DFT results

Within HISS, a (110)-oriented Rh₃Co₇ surface (Amm2) (3.9 Å film) is found to have a computed band gap of 0.0 eV.
Ti₂WMoTe₈ (P6̄m2) was studied in r²SCAN+SOC, where its density of states within about 0.4 eV of the Fermi level equals 0.329 states/eV per atom.
NbNiTe5 (P21/m) was studied in r2SCAN, where its density of states within about 0.4 eV of the Fermi level equals 0.324 states/eV per atom.
Within r2SCAN, Ba2GaBi5 (I4mm) is found to have a density of states within about 0.4 eV of the Fermi level of 0.508 states/eV per atom.
Within r2SCAN, mercury chromite (I4₁/amd) is found to have a largest spin moment on one atom of 2.432 μB. Experiment gives HgCr2O4 (Fd-3m) an ordered moment of 1.74 μB (for Cr, assuming a single magnetic phase, at a low temperature, by neutron diffraction, on a polycrystal).
Within HSE06, a (111)-oriented Sc₆Ga₂N surface (Fm3̄m) (15.0 Å film) is found to have a work function of 3.9 eV.
Neutral interstitial boron in W₃CoB₃ (Cmcm) (42-atom cell) was studied in BEEF-vdW, where its density of states within about 0.4 eV of the Fermi level equals 0.391 states/eV per atom.
Within HSE06, a slab model of the (101̄1) surface of IrPd₂Sn₄ (about 11 Å thick (on the ordered crystal's own axes)) is found to have a work function of 4.3 eV.
Within vdW-DF2, a (101̄0)-oriented Mg₂Au₄CuSn surface (R3̄m) (6.6 Å film) is found to have a work function of 4.5 eV.
ZrOTe (P4/nmm) was studied in HSE06+D3, where its computed band gap equals 1.3 eV.
Within HSE06, zinc-site mercury in ZnGa₂SSe₃ (P1) (1 in 5) (remark: doubtful: it includes the strain energy of another functional's geometry) is found to have a substitution energy of 1.2 eV.
Ti₂RhC (R3̄m) was studied in r2SCAN, where its lattice constant a equals 2.991 Å and its lattice constant c equals 19.62 Å.